Simulation summary

vdW-DF-cx gives the (100) surface of CaPtCuGa2 [I-4m2] (4.1 Å film) (remark: doubtful) a density of electronic states g(E) within roughly 0.2 eV on either side of the Fermi level of 0.519 states/eV per atom.
PET-OMat-S (machine-learned potential) predicts that As7Ga2In6N [P1, No. 1] has a polycrystalline longitudinal elastic wave velocity v_l of 3.756 km s⁻¹, a transverse sound velocity v_t of the polycrystalline aggregate of 2.028 km s⁻¹ and a Θ_D (elastic) of 233.9 K.
HSE06 gives F6MoZn (11-20) [R-3, No. 148] (t_film = 5.2 Å) a VBM depth below vacuum of 7.6 eV.
PBEsol predicts that Rb2SrZn2SeS3 [Cm] has an average electron effective mass of 0.26 m_0.
r2SCAN+SOC predicts that a neutral Zr monovacancy in K2O6TaZr [Fm-3m, No. 225] (simulation box of 40 atoms) has a density of electronic states g(E) within roughly 0.4 eV on either side of the Fermi level of 0.763 states/eV per atom.
SOGGA gives an Y-for-Ca substitution (8-fold site) in Ca2GaIr2Si [P4mm, No. 99] (1/8 substitution) (remark: doubtful: it includes the strain energy of another functional's geometry) a ΔE_sub of -0.5 eV.
r2SCAN+rVV10 predicts that Pt2Se3Te [P2/m, No. 10] has a density of electronic states g(E) within roughly 0.4 eV on either side of the Fermi level of 0.262 states/eV per atom.
r²SCAN gives a Sn-for-Bi substitution in α-BiLi (1/16 substitution) a ΔE_sub of 0.2 eV.
SOGGA gives the (010) surface of Pd2Ni [Immm] (9.2 Å film) (remark: doubtful: it includes the strain energy of another functional's geometry) a surface energy σ of 2.2 J/m^2.
HSE06 gives a (101) film of SrRuGa (about 8 Å thick (on the ordered crystal's own axes), with Ge for the outermost Ga) (remark: doubtful: this k-mesh is coarse for a metal) a WF of 3.5 eV.
PBEsol gives a neutral Pb interstitial in Ca2O6PbZr [R3, No. 146] (40-atom cell, chemical potentials of the pure elements) an E_form of 3.9 eV.
r²SCAN predicts that a neutral Na monovacancy (next to 3 S and 3 Se) in Na2Nb2SSe3 [P3m1, No. 156] (32-atom cell, chemical potentials of the pure elements) has an E_form of 1.4 eV.
SevenNet-0 (machine-learned potential) gives Ni substituting for Pt in Sc4PtAu2Zn [R-3m] (1 in 4) a ΔE_sub of 1.7 eV.
SG4 predicts that a Li-for-Cu substitution in AlCuPt2 [P4/mmm, No. 123] (1/8 substitution) has a density of electronic states g(E) within roughly 0.4 eV on either side of the Fermi level of 0.227 states/eV per atom.
r²SCAN predicts that double perovskite Ba2O6SbSc has a unit cell dimension a of 8.221 angstrom. Experiment gives Ba2O6SbSc (Fm-3m) a = 8.2 Å (powder X-ray diffraction).
HSE06 gives Li4H4Zn4C4SeO15 [Cm] a calculated largest spacing between adjacent energy levels near the Fermi level of 4.361 eV and a calculated HOMO-LUMO gap of 4.361 eV.
r2SCAN+D3(BJ)-ATM gives a Mg-for-Si substitution (site 4 of 5) in 15R-CSi [R3m, No. 160] (1/35 substitution) a ΔE_sub of 4.6 eV.
PBEsol predicts that Ag2GaTi [P4/mmm, No. 123] has a cell volume per atom of 16 Å³ per atom.
PBEsol gives AuCoLa6Rh2 [R3, No. 146] a density of electronic states g(E) within roughly 0.4 eV on either side of the Fermi level of 0.843 states/eV per atom.
r2SCAN+SOC predicts that alpha-Pt2Si has a density of electronic states g(E) within roughly 0.4 eV on either side of the Fermi level of 0.267 states/eV per atom.
r²SCAN gives Ta5Ti [P-6m2, No. 187] (remark: doubtful: the cell and its end members may not have kept one structure) a mixing energy relative to Ti and Ta in the P6/mmm structure of 4.958 meV atom⁻¹.
LDA gives AgAu2CaZn2 (10-10) [P-3m1, No. 164] (t_film = 7.7 Å) (remark: doubtful) a density of electronic states g(E) within roughly 0.2 eV on either side of the Fermi level of 0.311 states/eV per atom.
r²SCAN predicts that Cu4RhZn5 [P4/mmm, No. 123] has an E_f of -0.2 eV atom⁻¹.
PBEsol predicts that a Sn-for-Mg substitution in MgPd2Y [P4/mmm, No. 123] (1/8 substitution) has a ΔE_sub of 0.0 eV.
PBEsol+DMFT gives GeMn6V5 (0 1 0) [Cmmm, No. 65] (t_film = 6.0 Å) a max. long-lived d moment (PM state) of 2.435 μ_B and a maximum equal-time d-shell moment of 3.015 μ_B.
HSE06 predicts that an Ag-for-Au substitution in Au2KRbS2 [Amm2, No. 38] (12.5% Ag doping) has a calculated largest spacing between adjacent energy levels near the Fermi level of 2.943 eV and a calculated HOMO-LUMO gap of 2.943 eV.
vdW-DF gives Fe3Mn2Ni5 [P2/m, No. 10] (remark: doubtful: the cells may be in different spin or electronic states, so their differences needn't come from the stated change) a density of electronic states g(E) within roughly 0.4 eV on either side of the Fermi level of 1.069 states/eV per atom.
HSE06 gives P2PdRb2 [Cmcm, No. 63] a calculated energy gap of 1.9 eV.
HISS predicts that Mg3Se2Te (0 1 0) [Cc, No. 9] (t_film = 6.5 Å) has a calculated smallest direct gap of 3.704 eV.
EAM (force field) predicts that CuNi4Ti [R3m, No. 160] has a VRH shear modulus G of 59.14 GPa, an isotropic Young's modulus in the Voigt–Reuss–Hill (VRH) scheme of 154.4 GPa, a highest zone-center phonon frequency of the computed cell of 432.6 cm^-1, a formation energy referenced to the F-43m phases of TiCu5 and TiNi5 of 18.99 meV atom⁻¹, a VRH Poisson's ratio of 0.305 and a polycrystalline longitudinal elastic wave velocity v_l of 5.226 km s⁻¹.
WC gives Ti2Ir5Rh [I4/mmm] (remark: doubtful: it includes the strain energy of another functional's geometry) a formation energy referenced to the Pm-3m phases of TiIr3 and TiRh3 of -2.016 meV atom⁻¹.
r2SCAN0 predicts that a neutral O monovacancy (4-fold site) in CdO3V [Pnma, No. 62] (simulation box of 40 atoms) has a calculated largest spacing between adjacent energy levels near the Fermi level of 3.544 eV, a calculated HOMO-LUMO gap of 3.544 eV, a total spin moment per cell of 8 μ_B and a largest single-site spin moment (m_max) of 0.819 μ_B.